Simulation summary

r²SCAN run on ScGe₂SbTe₅ (space group P3m1, no. 156) finished: theoretical min. direct gap = 0.415 eV
MACE-MPA-0 (machine-learned potential) run on InTbAs (space group P6̄m2, no. 187) finished: C11 = 50.39 GPa, C12 = 105.0 GPa, C13 = 31.21 GPa, C33 = 94.68 GPa, C44 = 18.50 GPa
r²SCAN run on PbSi5Ge6 (space group C2) finished: softest optical mode frequency at q = 0 (negative if unstable) = 65.17 cm⁻¹
GGA-PBE run on ordered Ga₀.₄Al₀.₆As (space group I4̄m2, no. 119), (001) biaxial strain, ε = +0.8% (remark: doubtful) finished: static dielectric constant ε0 = 14
GFN1-xTB (tight binding) run on MoNbSe₄ (space group Pmma, no. 51), 2 GPa finished: mean atomic volume = 18 Å3/atom
LDA (VWN) run on WVSSe3 (space group P3m1), on the lattice of WMoSSe3 finished: net magnetization = 0.1 μ_B/atom
r2SCANh run on ZrSi₂O₆ (space group C2, no. 5) finished: theoretical VBM–CBM gap = 6.7 eV
optB88-vdW run on Cu₃Pt (space group Pm3̄m, no. 221) (remark: without LO-TO splitting) finished: highest-frequency Γ mode without LO–TO splitting = 221 cm⁻¹
GGA-PBEsol run on NbSi₃C₂Ge₂ (space group Amm2, no. 38) finished: mean atomic volume = 16 Å3/atom
GGA-PBEsol run on NiCo₃Si₈ (space group I4/mmm, no. 139), (001) biaxial strain, ε = +1.5% finished: cell length a = 5.418 angstrom, unit-cell edge length c = 10.48 angstrom, ρ = 4.970 g cm⁻³, mean nearest-neighbour distance = 2.314 angstrom, smallest first-neighbour distance of cobalt = 2.311 angstrom, first-shell Co bond distance (max.) = 2.315 angstrom
r²SCAN run on B2 cobalt aluminide finished: density of states N(E) averaged over approximately EF ± 0.2 eV = 0.372 states/eV per atom, average Fermi velocity = 2.972 10⁵ m/s
CHGNet 0.3.0 (machine-learned potential) run on WRuO₅ (space group Amm2, no. 38) finished: mean atomic volume = 14 Å3/atom
GGA-PBE run on Ni₃Co₃Cu₂ (space group P4̄m2, no. 115) finished: density of states N(E) averaged over approximately EF ± 0.2 eV = 1.372 states/eV per atom, spin polarization near EF = -74.28 %, maximum site-projected spin moment = 1.763 Bohr magnetons
PBE+U run on V₂CaSrO₆ (space group Cmcm, no. 63) finished: maximum site-projected spin moment = 0.950 Bohr magnetons
RPBE run on GaInS₃ (space group R3c, no. 161) finished: theoretical min. direct gap = 0.383 eV [experimental value: GaInS3 (P61): band gap 2.73 eV (imaging spectroscopic ellipsometry)]
PBE+D3(BJ) run on SnGeSe4 (space group P2/m) finished: mean atomic volume = 24 Å3/atom
HSE06@PBE run on Ga₂InAlAs₄ (space group P4̄m2, no. 115), -2.25% axial strain along [110] at fixed cross-section finished: theoretical min. direct gap = 1.171 eV
GGA-PBE run on Zn₂SnCuO₄ (space group C2/m, no. 12), (001) biaxial strain, ε = -1.5% finished: mean atomic volume = 13 Å3/atom
revTPSS run on ordered Ge₀.₀₆₂₅Si₀.₉₃₇₅ (space group Amm2, no. 38), ε_biax = +1.5% in the (010) plane, all other strains zero (remark: doubtful) finished: average electron effective mass = 0.48 m_0
GGA-PBEsol run on Zn5S4Te (space group I-4m2) finished: average electron effective mass = 0.15 m_0
SCAN run on zinc-blende tin carbide (space group F4̄3m, no. 216) finished: mean atomic volume = 16 Å3/atom
PW91 run on HfSTe, sheet finished: density of states N(E) averaged over approximately EF ± 0.2 eV = 0.233 states/eV per atom
GGA-PBE run on Nb₂Ta₂C₂TeS (space group Pmm2, no. 25), +3% uniaxial strain parallel to [010] finished: cell length a = 3.100 angstrom, unit cell dimension b = 3.332 angstrom, unit-cell edge length c = 11.69 angstrom, ρ = 10.06 g cm⁻³, mean nearest-neighbour distance = 2.396 angstrom, smallest first-neighbour distance of carbon = 2.244 angstrom
PET-MAD-S 1.6 (machine-learned potential) run on MgCaNH (space group I4̄m2, no. 119) finished: compression modulus = 72 GPa
GGA-PBEsol run on MnCoPtNi (space group Imma), -3% biaxial strain in the (001) plane finished: cell length a = 5.059 angstrom, unit cell dimension b = 7.045 angstrom, unit-cell edge length c = 5.222 angstrom, ρ = 13.12 g cm⁻³, first-shell Pt bond distance (max.) = 2.611 angstrom, relative change in the (001) interplanar spacing = 1.809 %
GGA-PBEsol run on rock-salt niobium carbide (space group Fm3̄m, no. 225) finished: E_f = -0.6 eV/atom [experimental value: formation enthalpy -140.7 kJ/mol (298 K)]
LDA run on SnAgAs (space group P4₂/mmc, no. 131), constrained to the AgPbAs lattice finished: density of states N(E) averaged over approximately EF ± 0.2 eV = 0.301 states/eV per atom
PBE+D3(BJ) run on ordered MoS₁.₅Se₀.₅ (space group Pmm2, no. 25) finished: E_f = -0.9 eV/atom
GGA-PBE run on ordered Zr₀.₅Ti₀.₅O₂ (space group I4̄m2, no. 119), (001) biaxial strain, ε = -0.8% finished: softest optical mode frequency at q = 0 (negative if unstable) = -137.3 cm⁻¹, ⟨ε∞⟩ = 5.569
PBE+D3(BJ) run on K2NaAlF6 (space group Fm-3m) finished: theoretical VBM–CBM gap = 7.3 eV
PBEsol+D3(BJ) run on ordered Sn₀.₅Si₀.₅O₂ (space group C2, no. 5), 3 GPa finished: theoretical min. direct gap = 2.822 eV
SCAN run on WTaS₄ (space group P6̄m2, no. 187) (remark: doubtful: it includes the strain energy of another functional's geometry) finished: E_f = -1.0 eV/atom